Calculated properties

Crystal  Symmetry  Case  Theory  Atomic volume [Å³/atom]  observed
pavonite (Bi3AgS5)  -  -  DFT-r2SCAN  25.0  volume = 24.46 Å³/atom (diffraction)
Cd0.233Sr0.767CN2  R-3m  statistically disordered mixed crystal  DFT-r2SCAN  16.1  -
Pb0.867Ru0.133Te  Fm-3m  statistically disordered mixed crystal  r²SCAN+rVV10  32.1  -
V0.5Ni0.5B  Cmcm  statistically disordered mixed crystal  DFT-r2SCAN  8.6  -